DFT results

compound & symmetry & system & theory & computed bandgap [eV] & experiment \\
\hline
SiS & Imma & - & HSE06+D3(BJ) & 1.0 & - \\
monoclinic Al3GaBP5 & Cm, No. 8 & under uniaxial strain of +2% in the [001] direction, other dimensions fixed & TASK & 1.8 & - \\
rhombohedral Hg2Cd3S4Te & R3m, No. 160 & - & HSE06 & 0.0 & - \\
Ti2RuNiBi2 & I-42d & on the lattice of Zr2RuNiBi2 & LC-ωPBE & 4.3 & - \\
tetragonal NpPSe & P4/nmm, No. 129 & - & WC & 0.0 & - \\
orthorhombic In3GaP2As2 & Cmm2, No. 35 & - & r2SCAN0 & 1.9 & - \\
monoclinic Hg2Be3Se3Te2 & Cm, No. 8 & - & HSE06 & 1.3 & - \\
cubic ordered Hg0.25Zn0.75S & P-43m, No. 215 & P-43m-ordered & revM11 & 7.1 & - \\
tetragonal InO & P41212, No. 92 & - & GLLB-SC & 4.1 & - \\
rhombohedral LaClAt2 & R3m, No. 160 & (0001)-plane biaxial strain: +3%, cell clamped out of plane & N12-SX & 2.8 & - \\
rhombohedral Sc6CSb & R-3, No. 148 & with the lattice vectors of Ti6CSb & HISS & 0.0 & - \\
orthorhombic Mn2CuAl5 & Amm2, No. 38 & - & HSE06 & 0.0 & - \\
triclinic C18H10Cl2O2S2 & P-1, No. 2 & at 2 GPa & DD-RSH-CAM & 2.8 & C18H10Cl2O2S2 (P-1) at ambient pressure: optical gap 2.08 eV (295 K, optical spectroscopy) \\
Pt6GaGe & I-42m & -0.8% biaxial strain in the (001) plane & HSE06 & 0.0 & - \\
trigonal InBN2 & P3m1, No. 156 & with the lattice vectors of GaBN2 & GW (G₀W₀@HSE06) & 3.1 & - \\
orthorhombic Cu3AsSe4 & Pmn21, No. 31 & with the lattice vectors of Cu3AsS4 & r²SCAN & 0.0 & unstrained Cu3AsSe4 (I-42m): band gap 0.88 eV (298 K) \\
Na2CuSbS4 & Amm2 & -1.5% biaxial strain in the (001) plane & r²SCAN & 0.0 & - \\
CsKTeSe & P3m1 & -1.2% uniaxial strain along [11-20] & HSE06 & 1.5 & - \\
SrMnHgGa2 & P4/mmm & - & PBEsol & 0.0 & - \\
tetragonal MnBiO4 & I41/amd, No. 141 & 90° spin spiral & HSE06 & 1.2 & - \\
trigonal MnCr2O8 & P-3, No. 147 & 120° spin spiral & HSE06 & 2.9 & - \\
orthorhombic Ru2CoAgAl6 & Amm2, No. 38 & - & MS1 & 0.0 & - \\
monoclinic Al2SeSCl2 & Pm, No. 6 & -1.2% [010] uniaxial strain & LDA (VWN) & 3.4 & - \\
tetragonal ZrHg2Sb & I-4m2, No. 119 & (001)-plane biaxial strain: -2.4%, cell clamped out of plane & r2SCAN+SOC & 0.0 & - \\
tetragonal CoPtNi2Si4 & I4mm, No. 107 & -1.2% biaxial strain parallel to (001) & PBEsol & 0.0 & - \\
monoclinic TaNbSi2P2 & Pm, No. 6 & - & HISS & 0.0 & - \\
orthorhombic In2B2N3As & Imm2, No. 44 & - & PBEsol & 0.0 & - \\
trigonal TiO2 & P3121, No. 152 & - & GW (G₀W₀@PBE) & 5.7 & TiO2 (phase not stated): band gap 3.05 eV (at T above 800 K) \\
tetragonal CoPd2Ni9 & P4/mmm, No. 123 & - & r²SCAN & 0.0 & - \\
alpha-MgH2 & - & - & PBEsol+D3(BJ) & 3.5 & - \\
cubic Co2InGe & Fm-3m, No. 225 & - & HSE06 & 0.0 & - \\
trigonal Pt2ZnGe2 & P-3m1, No. 164 & at 2 GPa & PBEsol & 0.0 & - \\